Compound, Symmetry, System, experiment, Functional, Remark, Result
orthorhombic LaCoH₅, Immm, at 8 GPa, -, DFT (LDA), -, theoretical bandgap energy 0.00 eV
hexagonal VGe₂, P6₂22, -, -, rMS-RPBEl, -, density of states within about 0.2 eV of the Fermi energy 0.618 states/eV per atom
hexagonal UPt₂Sn, P6₃/mmc, "(0001)-plane biaxial strain: +2.4%, cell clamped out of plane", -, WC, -, magnetic moment per atom 0.40 Bohr magnetons per atom
rhombohedral WSi₃C₄, R3m, -, -, SevenNet-l3i5 (machine-learned potential), -, elastic stiffness coefficient c44 63.65 GPa; Poisson's ratio (Voigt–Reuss–Hill average) 0.318; polycrystalline longitudinal elastic wave velocity vl 7.642 km/s; vt (polycrystal) 3.947 km/s; θD from the mean sound velocity 588.7 K
CuZn2AlTe4, Ama2, -, -, optB86b-vdW, doubtful: it includes the strain energy of another functional's geometry, ΔE relative to the I-42m configuration 12.11 meV atom⁻¹
tetragonal SnSeS, P4/mbm, with the lattice vectors of PbSeS, "SnSeS (alloy, P-3m1): band gap = 1.59 eV (nanostructure, diffuse reflectance)", hybrid DFT (HSE06), -, theoretical bandgap energy 0.00 eV
tetragonal ordered TiFeRhAl₀.₅Ga₀.₅, P-4m2, -, -, DFT-PBEsol, -, mean atomic volume 12.8 Å^3/atom
Ga4Al3As7, C2, C2 order with 62% unlike pairs, -, SevenNet-0+D3(BJ) (machine-learned potential), -, compression modulus 68 GPa